Formula & Symmetry & System & Method & Remark & Result & lab value \\
\hline
Ba2 Cu3 Se2 Te2 & I4/mmm & lattice fixed to that of Ba2Ag3Se2Te2 & HSE06 & - & density of states within about 0.2 eV of the Fermi energy 0.113 states/eV per atom & - \\
Cr1 Si2 & P4/mmm & - & PBEsol & not the ground state & near-EF spin polarization -27.23 %; maximum local spin moment 1.425 μB; G_Hill 84.43 GPa; Hill-averaged Young's modulus 215.3 GPa; second-order elastic constant C11 223.1 GPa; second-order elastic constant C12 113.0 GPa & Cr1 Si2 (P6222): shear modulus = 147 GPa, Young's modulus = 354.6 GPa (single crystal) \\
Si4 Ta1 Zr5 & P4/m & +2.4% (001) biaxial strain, out-of-plane dimension fixed & PBEsol & - & density of states within about 0.2 eV of the Fermi energy 0.656 states/eV per atom; strain energy per atom 22.00 meV/atom; mean in-plane normal stress in the tension-positive convention 8.138 GPa & - \\
Ge1 Ni4 Si1 & Pmn2_1 & - & PBEsol & - & heat of formation -0.49 eV per atom & - \\
Pt1 Ta6 V2 & Immm & - & PET-OMAD-S (machine-learned potential) & without LO-TO splitting & ω_max(Γ) 234 cm-1 & - \\
Al3 Ga1 O4 & C2 & (001) plane strained biaxially by -2% & vdW-DF3-opt2 & - & calculated direct band gap 2.566 eV & - \\
C4H7BrINS2 & Cc & - & r2SCAN+D3(BJ) & - & calculated VBM–CBM gap 2.68 eV & - \\
Mn1 Pd6 Ta1 & P4/mmm & under 10 GPa pressure & PBEsol & - & incompressibility 255 GPa & - \\
SnMoS4 & P2/m & - & optB88-vdW & without LO-TO splitting & ω_max(Γ) 336 cm-1 & - \\
Ca2 O6 Sc1 Ta1 & Fm-3m & - & TPSS & doubtful & hole effective mass (harmonic mean over directions) 1.285 m_e & - \\
Al2 Fe1 Ir2 Mn1 Nb2 & P-4m2 & (001) plane strained biaxially by +0.75% & PBEsol+DMFT & - & calculated VBM–CBM gap 0.00 eV & - \\
Ga4 S1 Se3 & P6_3mc & [1-100] axis strained uniaxially by +2.4% & EV93 & - & average electron effective mass 0.20 m_e & - \\
Ag1 Al1 Cd2 S4 & Aem2 & - & PBEsol & - & heat of formation -0.66 eV per atom & - \\
S3 Se1 Zr2 & Fmm2 & under 16 GPa pressure & GFN1-xTB (tight binding) & - & mean atomic volume 16.6 A^3/atom & - \\
Ga2Al2NP3 & Cm & - & HSE06 & - & heat of formation -0.59 eV per atom & - \\
Al1 Fe3 Pt12 & P4/mmm & - & PBEsol+DMFT & not the ground state & largest long-lived d-shell local moment in the paramagnetic state 2.885 μB; largest instantaneous d-shell moment m_inst 3.028 μB & - \\
Hg1 S1 Sn1 Te1 & P2/m & - & vdW-DF3-opt1 & - & density of states within about 0.2 eV of the Fermi energy 0.308 states/eV per atom & - \\
SrLi2SiTe4 & P-421m & - & r²SCAN & - & mean atomic volume 32.2 A^3/atom & - \\
C6 F4 I2 & P2_1/c & - & PET-MAD-S 1.6+D3(BJ) (machine-learned potential) & - & mean atomic volume 17.8 A^3/atom & volume = 17.39 Å³/atom (180 K, diffraction) \\
C16H10HgN4S4 & C2 & (001) plane strained biaxially by -1.6% & HSE06+D3 & - & lattice constant a 22.85 angstrom; b-axis lattice constant 4.999 angstrom; lattice parameter c 8.118 angstrom; crystallographic density Dx 2.217 g/cc; mean nearest-neighbour (NN) spacing 1.258 angstrom; d_min(S–first shell) 1.631 angstrom & C16H10HgN4S4 (C2): a = 23.066, b = 5.003, c = 8.022 Å (single crystal, 105 K, single-crystal diffraction, on the paper's own axes) \\
Ag1 Al4 Ir1 Ni2 & I4mm & - & PET-OMat-S (machine-learned potential) & - & heat of formation -0.52 eV per atom & - \\
La8 Pt2 S3 Se2 Te1 & C2/m & (100) plane strained biaxially by -0.75% & r²SCAN & - & calculated VBM–CBM gap 0.00 eV & - \\
L12 VPd3 & - & [001] axis strained uniaxially by +4.5% & r²SCAN & - & mean atomic volume 14.9 A^3/atom & unstrained VPd3 (I4/mmm): volume = 14.34 Å³/atom (diffraction) \\
Ag1 Ni2 Sc4 Zn1 & R-3m & - & PET-OMat-S (machine-learned potential) & - & mean atomic volume 17.7 A^3/atom & - \\